Crystal & Space group & System & Theory & Volume [Å³/atom] & experiment \\
\hline
CdCl2 & P42/nmc & - & revPBE+D3(BJ) & 25.1 & CdCl2 (R-3m): volume 24.94 Å³/atom (diffraction) \\
BaO6SrTi2 & Pm, #6 & at 1.5 GPa & vdW-DF-C09 & 12.2 & - \\
AgB2NaSe4 & I422, #97 & at 8 GPa & PET-OMAD-S (machine-learned potential) & 16.0 & - \\
AuCu2Pt & F-43m, #216 & - & GGA-PBE & 14.7 & - \\